Computed values

With GW (G0W0 from r²SCAN), we obtain for the (001) face of Rb2Te5 (C2/m, no. 12) (10.2 Å thin film) a theoretical lowest direct band-gap energy E_dir of 1.900 eV. Calculations on a vanadium-for-W substitution in tungsten oxytetrachloride (WOCl4) (I4, no. 79) (1 in every 5 substituted) with r²SCAN+rVV10 yield a net magnetic moment of the simulation cell (spin only) of 1 Bohr magnetons and a largest local magnetic moment (spin contribution) of 0.200 Bohr magnetons. Calculations on the (100) surface of Ni2Si (P4/nmm) (5.1 Å film) with LDA yield a mean density of states in a window of roughly ±0.2 eV centred on EF of 0.473 states/eV per atom. Calculations on the (100) face of UCuSb2 (P4/nmm, no. 129) (8.6 Å thin film) with LDA yield a mean density of states in a window of roughly ±0.2 eV centred on EF of 2.658 states/eV per atom, a spin polarisation in the vicinity of the Fermi level of 77.22 % and a largest local magnetic moment (spin contribution) of 2.111 Bohr magnetons. Calculations on neutral V_P in RbKAgP (P21/m, no. 11) (32-site supercell) with DD-RSH-CAM yield a largest local magnetic moment (spin contribution) of 0.024 Bohr magnetons. Calculations on neutral V_Ba in ordered BaMg0.5Zn1.5Au2 (P-4m2, no. 115) (30-atom simulation cell, with respect to the elemental phases) with PET-OMAD-S (machine-learned potential) yield an energy of formation of 2.73 eV. With PBEsol, we obtain for the (010) face of NbFeGe (Pnma, no. 62) (5.7 Å thin film) a surface energy of 2.57 J/m². With PBEsol, we obtain for Zn2SnSe2S2 (P2, no. 3) a volume of 23.2 Å³/atom. Calculations on Cd_Ca in Ba2CaRuO6 (Fm-3m, no. 225) (1 in every 4 substituted) with r²SCAN+D3(BJ)-ATM (remark: not the ground state) yield a mean density of states in a window of roughly ±0.4 eV centred on EF of 0.339 states/eV per atom, a spin polarisation in the vicinity of the Fermi level of 97.59 %, a net magnetic moment of the simulation cell (spin only) of 8 Bohr magnetons and a largest local magnetic moment (spin contribution) of 1.216 Bohr magnetons. Calculations on a (100) film of Y2Au2Pb (about 8 Å thick, with Cd for the outermost Au) with PBEsol yield a theoretical band gap of 0.00 eV. Calculations on the (001) face of ordered Ba0.5Sr0.5 (I41/amd, no. 141) (9.6 Å thin film) with N12-SX yield a theoretical band gap of 0.00 eV. With r2SCAN, we obtain for the (110) face of TiTaCo2 (P4/mmm, no. 123) (4.0 Å thin film) a mean density of states in a window of roughly ±0.2 eV centred on EF of 0.977 states/eV per atom. Calculations on the (11-20) surface of SrZnSi (P63/mmc) (6.4 Å film) with PET-OMAD-S (machine-learned potential) yield a surface energy of 1.07 J/m². Calculations on the (11-20) face of KHBr2 (P63/mmc, no. 194) (12.8 Å thin film) with HSE06 yield a conduction band minimum below the vacuum level of 1.59 eV. Calculations on the (11-20) face of Ga4BP5 (R3m, no. 160) (5.6 Å thin film) with PBEsol yield a surface energy of 0.76 J/m². With HSE06, we obtain for neutral Hg_S (next to 3 Cd and 1 Hg) in ordered Cd0.875Hg0.125S0.25Se0.75 (P3m1, no. 156) (32-atom simulation cell, with respect to the elemental phases) (remark: doubtful: it includes the strain energy of another functional's geometry) an energy of formation of 3.54 eV. With LDA, we obtain for the (001) face of AgS2 (Pa-3, no. 205) (6.1 Å thin film) (remark: doubtful: it includes the strain energy of another functional's geometry) a surface energy of 0.48 J/m². With rMS-RPBEl, we obtain for Mg2RuIn (P63/mmc, no. 194) a mean density of states in a window of roughly ±0.2 eV centred on EF of 0.548 states/eV per atom. Calculations on the (100) face of SrAu2SiSe4 (I222, no. 23) (6.6 Å thin film) with PET-OMAD-S (machine-learned potential) yield a surface energy of 0.34 J/m². With PBEsol, we obtain for Co_Cu in ordered CuAlS0.5Se1.5 (C2, no. 5) (x_Co = 12.5%) a net magnetic moment of the simulation cell (spin only) of 2 Bohr magnetons and a largest local magnetic moment (spin contribution) of 1.623 Bohr magnetons. Calculations on ErTiGe (P4/nmm) with PBEsol yield a net magnetization of 0.93 μ_B/atom. Experiment gives it a saturation moment per atom of 2.767 μB (polycrystal, in a saturating field, 2 K, magnetisation isotherm up to 7 T). With r²SCAN+D3(BJ), we obtain for neutral Sn_Pd in PdSn2 (Fm-3m, no. 225) (24-site supercell) (remark: doubtful) a mean density of states in a window of roughly ±0.4 eV centred on EF of 0.448 states/eV per atom. With PBEsol, we obtain for the (001) face of Ti6CO2 (Pnnm, no. 58) (17.8 Å thin film) a work function of 3.19 eV. Calculations on the (100) face of CaAuGa (Imm2, no. 44) (4.5 Å thin film) with PBEsol yield a mean density of states in a window of roughly ±0.2 eV centred on EF of 0.529 states/eV per atom. Calculations on Se_S in K2Cd2STe2 (C2/m, no. 12) (1 in every 4 substituted) with PBEsol yield a substitution energy E_sub of 0.23 eV. With PET-MAD-S 1.6 (machine-learned potential), we obtain for Au_Zn (site 3 of 3) in ordered Hg0.4Zn0.6S (Cm, no. 8) (1 in every 9 substituted) a substitution energy E_sub of 2.75 eV. Calculations on the (100) face of ordered Hg0.2Zn0.8S0.8Se0.2 (Imm2, no. 44) (7.8 Å thin film) with r2SCAN yield a theoretical band gap of 1.83 eV. Calculations on Ca2CuO3 (Immm) with PBEsol+DMFT yield a largest lasting magnetic moment of any d shell in the paramagnetic regime of 0.754 Bohr magnetons and a largest unscreened (instantaneous) d-shell local moment of 0.907 Bohr magnetons. Calculations on HfTl2Ga (Fmmm, no. 69) with r2SCAN yield a Debye temperature ΘD from the average sound velocity of 199.2 K. With HSE12s, we obtain for a freestanding sheet of ordered WS1.5Te0.5 (C2/m, no. 12) (layer number N = 1) (remark: doubtful) an ionization energy of 6.21 eV. With r²SCAN+D3(BJ), we obtain for a freestanding sheet of RhSbS3 (P21/m, no. 11) (2 ML) an energy of cleavage of 0.35 J/m². Calculations on Mg2Zn4Se2S3Te (Cm) with MACE-MPA-0 (machine-learned potential) yield a GH of 21.78 GPa, a polycrystalline Young's modulus (Hill) of 57.27 GPa, a highest Γ-point phonon frequency of the simulation cell of 337.3 cm-1, an alloy formation enthalpy from the Cm parent compounds Mg2Zn4Se5Te and Mg2Zn4S5Te of -2.642 meV/atom, a Poisson's ratio from the Hill-averaged bulk and shear moduli of 0.315 and a longitudinal wave speed cL in a polycrystal of 4.489 km/s.